DFT results

crystal; symmetry; case; method; remark; result; experiment
Ti3Ru; #63; -; r2SCAN; -; room-temperature resistivity 36.3 uOhm cm; -
Ba3Bi2; #164; -; HSE12s; -; atomic volume 46.8 Å^3/atom; -
Ba3P2O2Se6; #164; (0001)-plane biaxial strain: +0.75%; r2SCAN; without LO-TO splitting; ω_max(Γ) 1084 cm⁻¹; -
Sr6SnS8; #225; -; TM; -; calculated minimum direct band gap 1.278 eV; -
Cd4SSeTe2; #8; -; LDA; doubtful: it includes the strain energy of another functional's geometry; E_form -0.42 eV per atom; -
γ-magnesium orthogermanate; -; uniaxial strain ∥ [001]: +3%, transverse dimensions constant; HSE06; without LO-TO splitting; ω_max(Γ) 757 cm⁻¹; unstrained Mg2GeO4 (Fd-3m): highest zone-centre phonon = 777 cm⁻¹ (powder, Raman)
Y2NiZnSi2; #25; -; HSE06; -; lowest optical-branch frequency at the BZ center (negative for an imaginary mode) 108.2 cm⁻¹; -
Eu3InO; #221; -; PBEsol; -; lowest optical-branch frequency at the BZ center (negative for an imaginary mode) 66.66 cm⁻¹; -
In3P2As; P63mc; -; HSE06; -; calculated electronic band gap 1.01 eV; -
zinc-blende BeS; F-43m; +3% biaxial strain in the (001) plane; PET-OMat-S (machine-learned potential); without LO-TO splitting; ω_max(Γ) 531 cm⁻¹; -
La2Pt2Al; Immm; on the lattice of La2Ni2Al; HISS; -; calculated electronic band gap 0.00 eV; -
Y3CuO6; P-1; -; B3LYP; -; calculated minimum direct band gap 2.820 eV; -
Na2LaScSeS3; #6; -; PET-OMat-S (machine-learned potential); -; atomic volume 23.9 Å^3/atom; -
Sc2Se3; R-3m; -; LDA; -; bulk modulus K 40 GPa; -
Al4Te3SeAt4; #1; at p = 0.5 GPa; rVV10; -; calculated minimum direct band gap 0.929 eV; -
Cs2KCuF6; #225; (111)-plane biaxial strain: -0.8%; PBEsol+D3(BJ); -; largest local magnetic moment (spin contribution) 1.126 μB; -